rutile GeO2 (P42/mnm), +2% uniaxial strain along [110] by PBEsol => atomic volume 9.6 A^3/atom; vs lab value: unstrained GeO2 (P42/mnm): volume 9.22 Å³/atom (diffraction)
rhombohedral CdZn₄Se₄Te (#160), +1.6% biaxial strain parallel to (112̄0) by r2SCAN => atomic volume 25.5 A^3/atom
Ba2PbV6O18 (C222) by PBEsol => atomic volume 15.2 A^3/atom
La5AgS8 (F-43m) by PBEsol => atomic volume 29.1 A^3/atom
orthorhombic Co₂RhNi₃Mg₆ (#71) by HSE06 => atomic volume 13.7 A^3/atom
Cd2SiS4 (I-42m), +3% uniaxial strain along [100] by PET-OMat-S (machine-learned potential) => atomic volume 25.8 A^3/atom
cubic LiHfPtAl (#216) by PBEsol => atomic volume 15.3 A^3/atom
rhombohedral Sc₂S₃ (#148) by r2SCAN => atomic volume 21.7 A^3/atom
Mg2Cd2ZnS5 (I-4m2) by PET-MAD-S 1.6 (machine-learned potential) => atomic volume 23.0 A^3/atom
hexagonal Ta₃Co₂In₃ (#189) by MACE-MPA-0 (machine-learned potential) => atomic volume 17.1 A^3/atom
monoclinic CdMg₂SO₂ (#8) by PBEsol => atomic volume 15.7 A^3/atom
hexagonal Ba₇SrO₈ (#187) by PBEsol => atomic volume 19.5 A^3/atom
cubic CoNi₃Si₈ (#221) by r2SCAN => atomic volume 12.8 A^3/atom
tetragonal WNi₆Zn (#123) by PBEsol => atomic volume 11.2 A^3/atom
SiSn (Pmma), +3.6% biaxial strain in the (001) plane by GFN1-xTB (tight binding) => atomic volume 27.4 A^3/atom
MoPt2-type VPt₂ (#71), -1% biaxial strain parallel to (001) by HSE06 => atomic volume 14.1 A^3/atom; vs lab value: unstrained VPt2 (Immm): volume 14.39 Å³/atom (diffraction)
trigonal Pt₂Au (#164) by PBEsol => atomic volume 15.6 A^3/atom
monoclinic Mg₂TeS (#8) by PBEsol => atomic volume 27.4 A^3/atom
monoclinic GeTe₂ (#14) by LDA => atomic volume 29.6 A^3/atom
cubic Rb₂LiInF₆ (#225) by PBEsol => atomic volume 14.7 A^3/atom
tetragonal Ir₃Si (#140) by r2SCAN => atomic volume 13.8 A^3/atom
Ag4Zn2Si2Se5S3 (P1) by PBEsol => atomic volume 22.2 A^3/atom
trigonal RbTlS (#156) by r2SCAN => atomic volume 34.5 A^3/atom
monoclinic BaBiBS₄ (#12) by PBEsol => atomic volume 23.6 A^3/atom; vs lab value: volume 24.76 Å³/atom (293 K, diffraction)
Zr3NbPd8 (C2/m) by PET-MAD-S 1.6 (machine-learned potential) => atomic volume 16.8 A^3/atom
hexagonal Hf₄ZnAlC₂ (#187) by r2SCAN => atomic volume 16.4 A^3/atom
monoclinic Cd₂HgZnSe₄ (#8), -0.8% biaxial strain parallel to (001) by PET-OMat-S (machine-learned potential) => atomic volume 28.2 A^3/atom
rhombohedral Al₂B₃N₅ (#160), at 5 GPa by PET-OMat-S (machine-learned potential) => atomic volume 7.6 A^3/atom
Cd2HgMg2S5 (R3m) by GAM => atomic volume 25.6 A^3/atom
tetragonal Cd₂SiO₄ (#122) by r2SCAN => atomic volume 13.8 A^3/atom
ScTi (P-6m2), 1 + 1 superlattice by r2SCAN => atomic volume 20.6 A^3/atom
monoclinic CsVTe₂ (#15) by r2SCAN => atomic volume 41.5 A^3/atom